Task: estimate the MACE-MPA-0 (machine-learned potential) result for Sc6VTe2 (P-62m).
Answer: shear modulus (Hill average) 27.84 GPa, Young's modulus (Hill average) 72.51 GPa, elastic constant C11 89.01 GPa, elastic constant C12 47.15 GPa, elastic constant C13 47.96 GPa and elastic constant C33 86.32 GPa

Task: estimate the SevenNet-l3i5 (machine-learned potential) result for triclinic FeLa$_2$O$_6$Si (P$\bar{1}$, no. 2) (remark: not the ground state).
Answer: shear modulus (Hill average) 36.52 GPa, Young's modulus (Hill average) 101.4 GPa, Poisson's ratio (Hill average) 0.389, longitudinal speed of sound in a polycrystal 5.548 km/s, transverse speed of sound in a polycrystal 2.365 km/s and elastic Debye temperature 351.2 K

Task: estimate the GGA-PBEsol result for ScGaN2 (P4/mmm) (on the lattice of ScInN2).
Answer: shear modulus (Hill average) 86.17 GPa, Young's modulus (Hill average) 205.7 GPa, elastic constant C11 282.4 GPa, elastic constant C12 -23.93 GPa, elastic constant C13 84.77 GPa and elastic constant C33 153.2 GPa

Task: estimate the PET-MAD-S 1.6 (machine-learned potential) result for trigonal Hg$_6$S$_2$Se$_3$Te (P3m1, no. 156) (using the Cd$_6$S$_2$Se$_3$Te cell parameters).
Answer: shear modulus (Hill average) 12.22 GPa, Young's modulus (Hill average) 34.08 GPa, elastic constant C11 71.27 GPa, elastic constant C12 47.76 GPa, elastic constant C13 40.86 GPa and elastic constant C33 84.94 GPa

Task: estimate the MACE-MPA-0 (machine-learned potential) result for rhombohedral Al$_3$InO$_6$ (R32, no. 155) (R3-type order, 38% pairs of dissimilar atoms).
Answer: shear modulus (Hill average) 107.7 GPa, Young's modulus (Hill average) 275.5 GPa, highest zone-centre vibration of the computed cell 735.5 cm⁻¹, energy relative to the R3 order with 50% unlike pairs 2.687 meV/atom, Poisson's ratio (Hill average) 0.279 and longitudinal speed of sound in a polycrystal 8.412 km/s

Task: estimate the DFT-LDA result for trigonal ZrSe$_2$ (zirconium diselenide) (P$\bar{3}$m1, no. 164).
Answer: shear modulus (Hill average) 32.39 GPa, Young's modulus (Hill average) 78.86 GPa, elastic constant C11 123.3 GPa, elastic constant C12 27.43 GPa, elastic constant C13 17.67 GPa and elastic constant C33 66.93 GPa

Task: estimate the SevenNet-l3i5 (machine-learned potential) result for tetragonal C$_2$SiZr (P4/mmm, no. 123) (remark: doubtful: it relaxed to a cell whose proportions differ from the given one's by over 8%).
Answer: shear modulus (Hill average) 121.8 GPa, Young's modulus (Hill average) 305.5 GPa, elastic constant C11 417.2 GPa, elastic constant C12 149.6 GPa, elastic constant C13 42.09 GPa and elastic constant C33 561.4 GPa

Task: estimate the MACE-MPA-0 (machine-learned potential) result for YAg (Pm-3m).
Answer: shear modulus (Hill average) 29.88 GPa, Young's modulus (Hill average) 77.14 GPa, elastic constant C11 92.32 GPa, elastic constant C12 46.09 GPa, elastic constant C44 35.47 GPa and Poisson's ratio (Hill average) 0.291
When it is measured, the C11 is 102.4 GPa (300 K, experiment quoted from Morris et al. 2004), the C12 is 54 GPa (300 K, experiment quoted from Morris et al. 2004) and the C44 is 37.2 GPa (300 K, experiment quoted from Morris et al. 2004).

Task: estimate the SevenNet-l3i5 (machine-learned potential) result for tetragonal F$_6$KRbZn$_2$ (P4/mmm, no. 123).
Answer: shear modulus (Hill average) 34.48 GPa, Young's modulus (Hill average) 88.89 GPa, elastic constant C11 118.4 GPa, elastic constant C12 46.64 GPa, elastic constant C13 46.02 GPa and elastic constant C33 117.9 GPa

Task: estimate the SevenNet-0 (machine-learned potential) result for Ruddlesden–Popper Ba$_3$O$_7$Sn$_2$.
Answer: shear modulus (Hill average) 56.71 GPa, Young's modulus (Hill average) 144.4 GPa, elastic constant C11 192.0 GPa, elastic constant C12 57.54 GPa, elastic constant C13 66.96 GPa and elastic constant C33 188.0 GPa

Q: What does PET-OMAD-S (machine-learned potential) give for Li4SrSe2Br2 (P4/mmm)?
A: The shear modulus (Hill average) is 8.23 GPa, the Young's modulus (Hill average) is 22.29 GPa, the elastic constant C11 is 43.31 GPa, the elastic constant C12 is 17.20 GPa, the elastic constant C13 is 17.10 GPa and the elastic constant C33 is 39.41 GPa.

Q: What does PET-OMAD-S (machine-learned potential) give for trigonal Al$_3$AsSb$_2$ (P3m1, no. 156)?
A: The shear modulus (Hill average) is 29.31 GPa, the Young's modulus (Hill average) is 74.56 GPa, the elastic constant C11 is 98.53 GPa, the elastic constant C12 is 34.50 GPa, the elastic constant C13 is 29.13 GPa and the elastic constant C33 is 107.6 GPa.